We ran PBEsol on open-framework silicon (Si24) ((100)-plane biaxial strain: +3%, cell clamped out of plane) and found that its calculated E$_{g}$^dir is 0.641 eV. Experimentally, unstrained Si (Cmcm) has a smallest direct gap of 1.51 eV (single crystal, optical absorption). When N2 O1 Si1 Ti1 (Cc) is calculated with HSE06+D3(BJ), the calculated E$_{g}$^dir is 3.812 eV. When O6 Pb1 Sr1 Ti2 (P4mm) is calculated with PBEsol, the calculated E$_{g}$^dir is 2.384 eV. We ran TPSS on La1 O6 Pb2 Ta1 (C2/m) and found that its calculated E$_{g}$^dir is 2.018 eV. We ran HSE06@PBE on aluminum sulfide (Al$_{2}$S$_{3}$) (Cc) (at the lattice parameters of Ga$_{2}$S$_{3}$) and found that its calculated E$_{g}$^dir is 3.848 eV. As measured, unstrained Al2S3 (P61) has a band gap of 4.1 eV. When ordered Rb$_{0.5}$Na$_{0.5}$HO (Pm) is calculated with GW (G0W0@PBE), the calculated E$_{g}$^dir is 5.266 eV. We ran PBEsol on ordered Ga$_{0.75}$Al$_{0.25}$P$_{0.25}$As$_{0.75}$ (R3m) ((0001) biaxial strain, ε = +2%) and found that its calculated E$_{g}$^dir is 0.602 eV. We ran r2SCAN on As1 B6 N5 (P-62m) and found that its calculated E$_{g}$^dir is 1.173 eV. We ran vdW-DF-C09 on CsCl-type CsI (Pm-3m) and found that its calculated E$_{g}$^dir is 4.081 eV. Experiment gives CsI (Pm-3m) a band gap of 6.1 eV (CsCl type). We ran GW (G0W0@PBEsol) on lithium hydride (LiH) (P6$_{3}$/mmc) and found that its calculated E$_{g}$^dir is 5.065 eV. When As1 In3 Sb2 (P3m1) (under +1.5% shear between [0001] and [11-20]) is calculated with B3LYP (remark: doubtful: the run may have ended in a false, metastable or unconverged electronic or spin state), the calculated E$_{g}$^dir is 0.515 eV. We ran PBE on Ag1 As1 I6 Tl2 (Fm-3m) (pressure: 2 GPa) and found that its calculated E$_{g}$^dir is 1.169 eV. When anatase titanium dioxide ((001)-plane biaxial strain: +2.4%, cell clamped out of plane) is calculated with PBE0, the calculated E$_{g}$^dir is 4.473 eV. As measured, unstrained TiO2 (anatase, I41/amd) has a smallest direct gap of 3.5 eV. We ran r²SCAN+rVV10 on ordered Mg$_{0.5}$Zn$_{0.5}$HfO$_{3}$ (R3) and found that its calculated E$_{g}$^dir is 5.212 eV. We ran LDA on wurtzite aluminum phosphide (P6$_{3}$mc) and found that its calculated E$_{g}$^dir is 2.252 eV. When AlP (zincblende, F-43m) is measured, the smallest direct gap is 3.58 eV (300 K). When M'-type yttrium tantalate is calculated with SCAN, the calculated E$_{g}$^dir is 4.818 eV. In experiments on YTaO4 (C2/c), the optical gap is 5.0 eV (single crystal, absorption edge from Tauc plots of polarized transmittance).